Computed values

Task: estimate the LDA result for a neutral vacant N site (site 3 of 8) in GeSi2N4 (Pm, #6) (28 atoms per supercell) (remark: doubtful).
Answer: total spin magnetic moment of the cell 0.372 μB and maximum local spin moment 0.052 μB

Q: What does optB88-vdW give for the (11-20) surface of InGaN2 (R-3m, #166) (thickness t = 6.3 Å) (remark: doubtful: it includes the strain energy of another functional's geometry)?
A: The surface energy σ is 1.4 J/m^2.

Q: What does MACE-MPA-0 (machine-learned potential) give for In4N3Br3 (Cm)?
A: The bulk elastic modulus is 33 GPa.

Q: What does PET-OMat-S (machine-learned potential) give for CdZnS2 (P63mc, #186)?
A: The formation energy is -0.7 eV atom⁻¹.

Q: What does r2SCAN give for a neutral vacant P site in B2NP (R3m, #160) (28-site supercell, all Δμ = 0 relative to the elemental phases)?
A: The formation energy is 2.7 eV.

Task: estimate the revPBE result for Pb4HfZrTi2O12 (Imm2, #44).
Answer: hole eff. mass (directional harmonic avg.) 0.600 m₀

Task: estimate the PBE result for the (11-20) surface of InGaBAs3 (P3m1, #156) (thickness t = 3.9 Å).
Answer: ionization potential (IP) 5.3 eV

Q: What does PBE give for AuAg (P-6m2, #187)?
A: The average DOS within approximately ±0.2 eV of the Fermi level is 0.296 states/eV per atom and the mean Fermi speed is 12.59 10⁵ m/s.

Q: What does PBE give for a neutral vacant Ge site in a sheet of GeSb2SeTe3 (28 atoms per supercell) (remark: doubtful)?
A: The work function is 5.8 eV.

Q: What does PBEsol give for a (100) slab of Y3Au2 (~8 Å thick)?
A: The calculated bandgap is 0.0 eV.

Task: estimate the PET-OMAD-S (machine-learned potential) result for Pd6Bi3SbSe4 (Cm).
Answer: formation energy -0.4 eV atom⁻¹

Task: estimate the LDA result for Sn substituting for In in InGaAl2P4 (P-42m) (1 in 4).
Answer: calculated largest Eg near the Fermi energy 1.403 eV and calculated energy separation between the highest filled and lowest empty states 0.000 eV

Q: What does PBEsol give for a neutral vacant Zn site in Heusler AuAgZn2 (32-site supercell, all Δμ = 0 relative to the elemental phases)?
A: The formation energy is 0.7 eV.

Q: What does PET-MAD-S 1.6 (machine-learned potential) give for TaNb3As3P (P1, #1)?
A: The volume is 17 Å³/atom.

Q: What does PBEsol give for a neutral interstitial O atom in β-silicon nitride (28 atoms per supercell)?
A: The largest displacement of a host atom is 0.306 Å.

Q: What does PBEsol give for a substitutional Zn impurity at the Mg site in rock-salt magnesium oxide (1 of 16 replaced)?
A: The ΔE_sub is 2.8 eV.

Task: estimate the r2SCAN result for Y3AlF12 (Im-3m, #229).
Answer: formation energy -4.2 eV atom⁻¹

Q: What does LDA give for LaPd2Sb2 (P4/nmm, #129)?
A: The lattice parameter along the a axis is 4.619 Å, the c lattice constant is 10.25 Å, the volumetric mass density is 9.044 g/cc, the mean NN distance is 2.758 Å and the separation of the closest pair of atoms is 2.558 Å.
In experiments on it, a = 4.568, c = 10.266 Å (CaBe2Ge2 type, polycrystal, x-ray diffraction).

Task: estimate the HSE06@PBE result for the (11-20) surface of Al2PAs (R3m) (4.0 Å film).
Answer: calculated direct band gap 2.971 eV

Task: estimate the PBEsol result for the (110) surface of lithium (Li) (Fm-3m, #225) (thickness t = 9.2 Å).
Answer: work function 3.1 eV
Experimentally, Li (Im-3m) has a work function of 2.93 eV (polycrystal, field emission).

Task: estimate the LDA+SOC result for the (0001) surface of dhcp Pd (P63/mmc) (4.5 Å film).
Answer: average DOS within approximately ±0.2 eV of the Fermi level 2.269 states/eV per atom

Q: What does PBE give for Ru substituting for Fe (next to 8 Fe) in Fe9Co7 (Pm-3m) (5.56% Ru)?
A: The average DOS within approximately ±0.4 eV of the Fermi level is 0.802 states/eV per atom, the spin polarisation near the Fermi level is -44.28 %, the total spin magnetic moment of the cell is 69.86 μB and the maximum local spin moment is 2.652 μB.

Task: estimate the revPBE result for a neutral N vacancy (site 2 of 2) in GaAl2N3 (Immm) (30-atom cell).
Answer: calculated largest Eg near the Fermi energy 2.087 eV and calculated energy separation between the highest filled and lowest empty states 0.000 eV
In the lab, GaAl2N3 (alloy, P63mc) shows a band gap of 4.87 eV (film, optical transmittance and reflectance).

Q: What does PET-MAD-S 1.6 (machine-learned potential) give for In2GaAsP2 (Cc, #9)?
A: The volume is 25 Å³/atom.

Task: estimate the PET-MAD-S 1.6 (machine-learned potential) result for Pb2SnSSe2 (P3m1, #156) (remark: doubtful: the cell is unstable against strain in DFT).
Answer: bulk elastic modulus 50 GPa

Task: estimate the PBE result for NbNiAl2 (I-4m2, #119).
Answer: elastic stiffness coefficient c13 106.9 GPa, elastic stiffness coefficient c33 185.7 GPa, elastic stiffness coefficient c44 46.92 GPa and νH 0.349

Task: estimate the LDA result for the (100) surface of NiZnAl4 (I422, #97) (thickness t = 9.1 Å).
Answer: work function 4.2 eV

Task: estimate the rVV10 result for W3MoSe8 (Imm2, #44).
Answer: calculated largest Eg near the Fermi energy 0.879 eV and calculated energy separation between the highest filled and lowest empty states 0.879 eV

Task: estimate the SevenNet-l3i5 (machine-learned potential) result for Bi5SbNi6 (R32, #155).
Answer: volume 19 Å³/atom

Task: estimate the PBE+D3(BJ) result for the (100) surface of In3PSb2 (I-4m2, #119) (thickness t = 4.5 Å) (remark: doubtful: it includes the strain energy of another functional's geometry).
Answer: surface energy σ 0.5 J/m^2

Task: estimate the PBEsol result for Nb2CN (Pmmn).
Answer: volume 11 Å³/atom

Q: What does PBE give for the (10-11) surface of hexagonal-diamond Ge (P63/mmc) (17.1 Å film, hydrogen-capped)?
A: The slab thickness between the outermost non-H nuclei is 16.88 Å and the minimum interatomic distance excluding H atoms is 2.467 Å.